Calculations on wurtzite germanium carbide (biaxial ε$_∥$ = -0.75%, (0001) plane) with PET-OMat-S (machine-learned potential) yield an average volume per atom of 12.0 Å³/atom.
Calculations on MnFePdNi (Pmmm) with DFT (PBEsol) yield a N(E) within ~0.4 eV of E$_F$ of 0.906 states/eV per atom and a maximum site-projected spin moment of 3.172 Bohr magnetons.
With r2SCAN meta-GGA, we obtain for Ba3ZnP2O (P4/mmm) (at 1.5 GPa) a computed E$_g$ (direct) of 0.764 eV.
With DFT (PBEsol), we obtain for Co$_4$NiAl$_3$ (P4mm) (strained +2.25% in shear between [001] and [100]) a N(E) within ~0.2 eV of E$_F$ of 0.589 states/eV per atom, a spin polarisation near the Fermi level of -25.96 %, a maximum site-projected spin moment of 1.757 Bohr magnetons, an energy relative to the unstrained structure of 2.450 meV per atom and a shear stress of 2.981 GPa.
Calculations on AlAsSSe3 (P1) with HISS+SOC yield a computed electronic band gap of 2.37 eV.
Calculations on La$_3$AsS$_3$ (P2$_1$/m) with r2SCAN meta-GGA yield a bulk modulus of 63 GPa.
With rev-vdW-DF2, we obtain for Hf$_2$Ti$_2$SSe$_7$ (P3m1) a N(E) within ~0.4 eV of E$_F$ of 0.271 states/eV per atom.
With HSE06 hybrid DFT, we obtain for LuScNb$_2$Si$_2$ (Pmma) a N(E) within ~0.4 eV of E$_F$ of 0.631 states/eV per atom.
Calculations on Cs$_2$LiRhF$_6$ (Fm$\bar{3}$m) with PET-MAD-S 1.6 (machine-learned potential) (remark: without LO-TO splitting) yield a highest phonon wavenumber at q = 0 (without LO–TO splitting) of 480 cm^-1.
Calculations on B4P3Bi (I-42m) with PET-OMAD-S (machine-learned potential) yield an average volume per atom of 13.2 Å³/atom.
Calculations on 6R-TaS2 (R3m) with r2SCAN+D3(BJ) yield an average volume per atom of 19.2 Å³/atom. In experiments on TaS2 (Fmm2), the volume is 35.06 Å³/atom (diffraction).
With HSE06 hybrid DFT, we obtain for RbKH2S2O6 (P1) a computed electronic band gap of 6.43 eV.
With HSE06+D3, we obtain for C$_6$H$_{14}$N$_4$O$_6$ (P2$_1$/c) ((100)-plane biaxial strain: +4.5%, cell clamped out of plane) a computed E$_g$ (direct) of 4.837 eV, an energy relative to the unstrained structure of 3.289 meV per atom and a mean in-plane stress (negative in compression) of 1.562 GPa.
Calculations on NbNiGe (Pnma) (biaxial ε$_∥$ = -2%, (001) plane) with DFT (PBEsol) yield an average volume per atom of 13.6 Å³/atom.
Calculations on CuGa$_4$MnSe$_8$ (R3m) with r2SCAN meta-GGA yield an E$_f$ of -0.58 eV per atom.
Calculations on Y$_2$Ni$_4$AlSi$_3$ (P$\bar{4}$m2) ((001)-plane biaxial strain: +1.6%, cell clamped out of plane) with BEEF-vdW yield a computed electronic band gap of 0.00 eV.
Calculations on MgPd5Al4 (P4/mmm) (-2% biaxial strain in the (100) plane) with OFR2 yield a N(E) within ~0.2 eV of E$_F$ of 0.341 states/eV per atom and a mean in-plane stress (negative in compression) of -2.677 GPa.
Calculations on Ba$_2$OsP$_2$ (I4/mmm) with DFT-LDA yield a N(E) within ~0.2 eV of E$_F$ of 0.538 states/eV per atom, a spin polarisation near the Fermi level of -25.50 % and a maximum site-projected spin moment of 0.265 Bohr magnetons.
Calculations on Sc$_4$AgNi$_2$Cd (R$\bar{3}$m) (keeping the Sc$_4$AgNi$_2$Zn lattice) with BEEF-vdW yield a computed electronic band gap of 0.00 eV.
With r2SCAN meta-GGA, we obtain for dolomite CaMgC$_2$O$_6$ (uniaxially strained by +0.8% along [11$\bar{2}$0]) (remark: doubtful: two programs disagree under PBEsol) a hole effective mass m$_h$* harmonically averaged over directions of 3.988 mₑ.
With r2SCAN meta-GGA, we obtain for Hf4Zr2FeAs2 (Amm2) (-2% uniaxial strain along [010]) a N(E) within ~0.2 eV of E$_F$ of 0.839 states/eV per atom, an energy relative to the unstrained structure of 4.339 meV per atom and a uniaxial normal stress (compression negative) of -3.269 GPa.
With DFT-LDA, we obtain for ZnHgSeTe (P3m1) an average volume per atom of 27.2 Å³/atom.
Calculations on Ag$_2$CeN$_2$ (P$\bar{3}$m1) with DFT (PBEsol) yield an average volume per atom of 14.6 Å³/atom.
With r2SCAN+D3(BJ), we obtain for VPt$_2$Se$_6$ (P$\bar{3}$m1) (keeping the VPt$_2$S$_6$ lattice) a N(E) within ~0.2 eV of E$_F$ of 0.327 states/eV per atom, a spin polarisation near the Fermi level of 62.71 % and a maximum site-projected spin moment of 1.557 Bohr magnetons.
Calculations on Ba$_2$Ag$_4$Sn$_3$P (P$\bar{4}$m2) with PET-OMAD-S (machine-learned potential) (remark: without LO-TO splitting) yield a highest phonon wavenumber at q = 0 (without LO–TO splitting) of 171 cm^-1.
With rev-vdW-DF2, we obtain for HfSTe (P2/m) a total energy with respect to the R$\bar{3}$m structure of -1.44 meV per atom.
Calculations on Al$_4$V$_3$C$_6$ (R$\bar{3}$m) with SevenNet-l3i5 (machine-learned potential) yield a bulk modulus of 197 GPa.
Calculations on Y$_8$Te$_3$ (C2/m) (biaxial ε$_∥$ = +1%, (100) plane) with r2SCAN meta-GGA yield a N(E) within ~0.4 eV of E$_F$ of 0.953 states/eV per atom, an energy relative to the unstrained structure of 2.034 meV per atom and a mean in-plane stress (negative in compression) of 1.037 GPa.
Calculations on YbNiIn$_2$ (Cmcm) with DFT-LDA yield a N(E) within ~0.2 eV of E$_F$ of 0.448 states/eV per atom.
With r2SCAN meta-GGA, we obtain for Ti$_3$Ru$_2$Cu (I4/mmm) (I4/mmm site ordering, fraction of unlike pairs = 56%) an E$_f$ of -0.56 eV per atom.
With DFT (PBEsol), we obtain for germanium oxide (GeO$_2$) (P2$_1$/c) (keeping the TiO$_2$ lattice) a computed E$_g$ (direct) of 1.188 eV. Measurements on unstrained GeO2 (rutile, P42/mnm) find an optical gap of 5.35 eV (direct-allowed transition).
With DFT (PBEsol), we obtain for Ga$_4$BAs$_3$Sb$_2$ (Cm) a computed electronic band gap of 0.25 eV.